Computed values

Q: What does r2SCAN+D4 give for CaO (calcium oxide) (remark: without LO-TO splitting)?
A: The highest optical phonon frequency at Γ is 288 1/cm.
Experiment gives it a highest zone-centre phonon of 311 cm⁻¹.

Task: estimate the BLYP result for cubic BaSnO3 [Pm-3m].
Answer: bulk modulus 120 GPa
In the lab, BaSnO3 (Pm-3m) shows a bulk modulus of 145.8 GPa (polycrystal, 95% dense, ultrasonic pulse-echo).

Q: What does BLYP give for cubic LaRu4P12 (lanthanum ruthenium phosphide) [Im-3, cubic]?
A: The bulk modulus is 134 GPa.
As measured, LaRu4P12 (Im-3) has a bulk modulus of 172 GPa (filled skutterudite).

Task: estimate the vdW-DF3-opt2, Reuss's bound, as under hydrostatic pressure result for tetragonal CsPb2Br5.
Answer: bulk modulus 17 GPa
In the lab, it shows a bulk modulus of 11.5 GPa (tetragonal layered, high-pressure diffraction).